Simulation summary

Task: estimate the HSE06+D3(BJ)-ATM result for a SnSiO4(100) slab (#113) (9.1 Å thick layer).
Answer: calculated min. direct gap 3.614 eV

Q: What does PBE give for Sn3HfO8 (#12)?
A: The ΔEf is -1.96 eV atom⁻¹.

Q: What does LDA give for a two-dimensional crystal of zirconium triselenide (ZrSe3) (#11) (thickness 1 layer)?
A: The calculated energy band gap is 0.22 eV.
Experiment gives bulk ZrSe3 (P21/m) a band gap of 1.1 eV (single crystal, 295 K, optical absorption).

Q: What does PET-OMat-S (machine-learned potential) give for WV4TaC6 (#174)?
A: The bulk elastic modulus is 314 GPa.

Task: estimate the HSE06@PBE result for AlGaN2 (#156).
Answer: calculated energy band gap 3.98 eV

Task: estimate the WC result for Pd3Sb4 (C2/m).
Answer: ΔEf -0.32 eV atom⁻¹

Task: estimate the r²SCAN result for Ni(Co)^0 (next to 6 Co, 4 Mn and 2 Ni) in NiCo2Mn (#25) (32 atoms per supercell).
Answer: density of electronic states g(E) within roughly 0.4 eV on either side of the Fermi level 0.791 states/eV per atom, spin polarization near the Fermi level -56.64 %, net spin magnetic moment per cell 60.46 μB and highest spin moment of any atom 3.405 μB

Q: What does PBE give for the (10-10) surface of ScInN2 (R-3m) (3.8 Å film)?
A: The EA is 3.61 eV.

Task: estimate the PBEsol result for NiPdGe2 (#31) (remark: doubtful: it includes the strain energy of another functional's geometry).
Answer: ΔEf -0.39 eV atom⁻¹

Task: estimate the PBEsol result for a (100) slab of tungsten digermanide (WGe2) (#139) (11.6 Å thick layer).
Answer: average nearest-neighbor distance ⟨dNN⟩ 2.640 Å, height difference between the highest and lowest nuclei in the film 10.04 Å and shortest interatomic distance 2.552 Å

Q: What does WC give for gamma-molybdenum monocarbide (#187)?
A: The density of electronic states g(E) within roughly 0.4 eV on either side of the Fermi level is 0.229 states/eV per atom.

Task: estimate the r²SCAN result for the (101) surface of TiV4Si3 (I4/mcm) (10.6 Å film).
Answer: work function 4.22 eV

Q: What does GFN1-xTB (tight binding) give for C substituting for N (site 2 of 8) in GeSi5N8 (Pm) (12.5% C)?
A: The calculated width of the largest electronic gap close to EF is 2.709 eV and the calculated energy gap between occupied and unoccupied states is 0.000 eV.

Q: What does rev-vdW-DF2 give for a PtPdTe2(010) slab (#11) (8.0 Å thick layer)?
A: The work function is 4.82 eV.

Q: What does PBE give for Ga(Sn) in a sheet of SnAsSe3 (on 1 of 6 sublattice sites) (remark: doubtful: it includes the strain energy of another functional's geometry)?
A: The energy of substitution is 0.32 eV.

Task: estimate the PBEsol result for InAl3AsSb3 (#160).
Answer: ΔEf -0.14 eV atom⁻¹

Q: What does PBEsol give for hexagonal palladium silicide?
A: The ΔEf is -0.76 eV atom⁻¹.
Measurements on Pd2Si (P-62m) find a formation enthalpy of -240 kJ/mol (298 K).

Q: What does PBEsol give for a SnInAg(010) slab (#38) (5.2 Å thick layer)?
A: The average nearest-neighbor distance ⟨dNN⟩ is 2.915 Å, the height difference between the highest and lowest nuclei in the film is 3.357 Å and the shortest interatomic distance is 2.875 Å.

Q: What does r²SCAN give for ScAlO3 perovskite (Pnma)?
A: The a is 5.231 Å, the unit-cell parameter b is 7.206 Å and the unit cell dimension c is 4.938 Å.
Measurements on it find a = 5.231, b = 7.2, c = 4.936 Å (293 K, diffraction, on the paper's own axes).

Task: estimate the PBEsol result for a neutral O interstitial in Mg (Fm-3m) (27-atom cell).
Answer: displacement d_max of the most displaced host atom 0.057 Å

Task: estimate the HSE06 result for spinel CdCr2S4 (Fd-3m).
Answer: highest spin moment of any atom 2.876 μB
Experiment gives CdCr2S4 (Fd-3m) an ordered moment of 3 μB (normal cubic spinel, single crystal, for Cr, 2 K, SQUID magnetometry).

Q: What does PBE give for NbTaN2 (#187)?
A: The density of electronic states g(E) within roughly 0.2 eV on either side of the Fermi level is 0.074 states/eV per atom.

Q: What does LDA give for a Zn4S3Se(010) slab (#8) (3.8 Å thick layer) (remark: doubtful: it includes the strain energy of another functional's geometry)?
A: The surface energy is 0.48 J/m².

Task: estimate the PBE0@PBE result for a cubic cadmium selenide(110) slab (#216) (10.8 Å thick layer).
Answer: valence band maximum below the vacuum level 6.60 eV
Measurements on CdSe (phase not stated) find an ionisation energy of 6.62 eV (single crystal, (110) face, 1x1 surface).